Formula; Space group; Case; Method; Remark; Computed band gap [eV]; measured
ordered Rb0.5Li0.5Br; Immm, #71; uniaxial ε_[100] = +1.5%, ε_⊥ = 0; PBEsol; -; 4.1; -
ordered In0.8Ga0.2P0.8As0.2; I-4m2, #119; under 1 GPa; HSE06; -; 1.3; -
SrMg2P2; P-3m1; -; HSE06; -; 2.1; -
aluminum orthophosphate; P21, #4; ε_biax = +2.4% in the (001) plane, all other strains zero; HISS; -; 8.2; unstrained AlPO4 (phase not stated): optical gap 8.1 eV
gold; -; -1.5% strain applied along the [001] axis; PBEsol; -; 0.0; unstrained Au (Fm-3m): band gap 0 eV (a metal, no gap)
A15 Nb3Pt; Pm-3n, #223; -; vdW-DF2; -; 0.0; band gap 0 eV (A15, a metal, no gap)
ordered Mg0.4Zn0.6S0.2Te0.8; R3m, #160; -; RS-DDH; -; 2.2; -
Ag2Ga2S3Se; C2; -; HSE06; -; 2.0; -
ordered AgIn0.5Ga0.5Se0.5Te1.5; P1, #1; -; HSE06; -; 1.1; -
TiFe2Sn; Fm-3m, #225; lattice parameters set to TiRu2Sn values; PBEsol; doubtful; 0.0; -
HfNb5Pd2; Immm; -; SCAN+rVV10; -; 0.0; -
211 MAX phase Ti2AlC; -; -; HSE06; -; 0.0; band gap 0 eV (MAX phase, a metal, no gap)
HgZnTe2; P-4m2; -; PBEsol; doubtful: the gap is so narrow that the bands may be crossed or inverted; 0.1; -
potassium tantalum oxide; Pm-3m, #221; ε_biax = +1.5% in the (110) plane, all other strains zero; DD-r²SCANH; -; 3.8; unstrained KTaO3 (perovskite, Pm-3m): band gap 3.5 eV (approximate)
Sc2NaCuO4; R-3m, #166; 2/2 superlattice; HSE06; -; 1.7; -
FeMn4; I4/m, #87; under 8 GPa; MS-B86bl; -; 0.0; -
thallium(I) hexafluoroantimonate; R-3m, #166; -; HSE06; -; 5.6; -
Mg2BN2Cl; C2/c, #15; -; HSE06; -; 4.8; -
chalcopyrite zinc germanium diarsenide; I-42d, #122; -; r2SCAN; -; 0.6; band gap 1.15 eV (chalcopyrite, 300 K)
monoclinic aluminium niobate; -; uniaxial ε_[010] = +3%, ε_⊥ = 0; HSE06; -; 5.0; -
Sc2ZnAl3; R-3m, #166; biaxially strained by +0.75% in the (0001) plane; HSE06; -; 0.0; -
wurtzite zinc(II) sulfide; P63mc, #186; +1.2% strain applied along the [11-20] axis; r2SCAN; -; 2.7; unstrained ZnS (2H, P63mc): band gap 3.91 eV (2 K, gap at Gamma)
NaZnP; P4/nmm, #129; -; HSE06; -; 1.7; -
tungsten monoboride; P21/m, #11; -; WC; -; 0.0; WB (Cmcm): band gap 0 eV (a metal, no gap)
Mg2HgZn3Se6; P3m1, #156; lattice parameters set to Mg2HgZn3S6 values; HSE06; -; 1.8; -
HgSnSe; P3m1, #156; -; PBEsol; -; 0.0; -
PdPtB2; I-4m2, #119; under 4.5 GPa; PBEsol; -; 0.0; -
Y2Fe2CSi2; C2/m; at 1.5 GPa; PBEsol+DMFT; -; 0.0; Y2Fe2CSi2 (C2/m) at ambient pressure: band gap 0 eV (a metal, no gap)
ordered InTa0.5Nb0.5O4; P2, #3; biaxially strained by +1.5% in the (010) plane; HSE06; -; 4.9; -
RbCl2; C2/m, #12; -; HSE06; -; 4.2; -
alpha-Bi2SeO5; -; +1.6% strain applied along the [001] axis; LDA; -; 2.7; -
InAl4P5; R3m; -; M05-2X; -; 3.8; -